Computed values

PBEsol predicts that tetragonal Ba2As (I4/mmm, #139) has an atomic volume of 35.7 A^3/atom. In the lab, it shows a volume of 38.07 Å³/atom (diffraction).
PET-OMat-S+D3(BJ) (machine-learned potential) gives orthorhombic SiC (carborundum) (Imm2, #44) (under biaxial strain of +1.5% in the (001) plane) an atomic volume of 11.5 A^3/atom. Experimentally, unstrained SiC (24-layer polytype, R3m) has a volume of 10.37 Å³/atom (diffraction).
PBEsol predicts that orthorhombic LaInOSe2 (Aem2, #39) has an atomic volume of 22.4 A^3/atom.
PBEsol predicts that rhombohedral MoCl3 (molybdenum(III) chloride) (R-3c, #167) has an atomic volume of 21.3 A^3/atom. In the lab, MoCl3 (C2/c) shows a volume of 22.32 Å³/atom (diffraction).
rev-vdW-DF2+U predicts that monoclinic CuAlTe2 (copper aluminium ditelluride) (Pm, #6) (remark: doubtful) has an atomic volume of 26.5 A^3/atom.
PBEsol predicts that trigonal AgLi2LaP2 (P-3m1, #164) (+3% [0001] uniaxial strain) has an atomic volume of 17.7 A^3/atom.
SevenNet-0 (machine-learned potential) predicts that monoclinic CdPb3Sn2S6 (Pm, #6) (at 6 gigapascals) has an atomic volume of 23.0 A^3/atom.
LDA predicts that tetragonal BaSr3S4 (P4/mmm, #123) has an atomic volume of 27.1 A^3/atom.
PBEsol predicts that monoclinic Cu2Al2SeSTe2 (C2, #5) has an atomic volume of 23.0 A^3/atom.
PET-MAD-S 1.6 (machine-learned potential) predicts that tetragonal BaSrSn2N4 (I-4, #82) (-1% [110] uniaxial strain) has an atomic volume of 17.7 A^3/atom.
HSE06 gives BaAuNiGa (R3m) an atomic volume of 24.0 A^3/atom.
r2SCAN+D3(BJ) predicts that GePTe3 (R-3) (+1.5% biaxial strain in the (0001) plane) (remark: doubtful: it relaxed to a cell whose proportions differ from the given one's by over 8%) has an atomic volume of 32.5 A^3/atom.
HSE06 gives HfZrCN (Pmm2) an atomic volume of 12.2 A^3/atom.
SCAN+rVV10 predicts that cubic Sr6ZrO8 (Fm-3m, #225) (at 8 gigapascals) has an atomic volume of 16.1 A^3/atom.
HSE06 predicts that rhombohedral Al5N3P2 (R3m, #160) has an atomic volume of 13.9 A^3/atom.
r2SCAN+D3(BJ) predicts that monoclinic KAlTe2 (C2/c, #15) has an atomic volume of 35.7 A^3/atom.
HISS predicts that tetragonal BaSr2MgAg2 (I4mm, #107) has an atomic volume of 35.0 A^3/atom.
PBEsol gives monoclinic LiLu2RuO6 (P2_1/c, #14) (-2.4% [010] uniaxial strain) an atomic volume of 10.7 A^3/atom.
MS-PBEl predicts that cubic ScCuIn (F-43m, #216) has an atomic volume of 20.5 A^3/atom.
PET-MAD-S 1.6+D3(BJ) (machine-learned potential) predicts that hexagonal Fr3OI (P6_3/mmc, #194) has an atomic volume of 42.7 A^3/atom.
HSE06 predicts that monoclinic Mg2Pd3Sn (C2/m, #12) has an atomic volume of 16.4 A^3/atom.
mBEEF gives Zr2MoRh (P4/mmm) an atomic volume of 17.8 A^3/atom.
r2SCAN+D3(BJ)-ATM+SOC gives tetragonal TaNb5Si2 (P-4m2, #115) an atomic volume of 16.4 A^3/atom.
MS-PBEl predicts that monoclinic MgCd2HgS4 (Pm, #6) (+2.4% [001] uniaxial strain) has an atomic volume of 25.6 A^3/atom.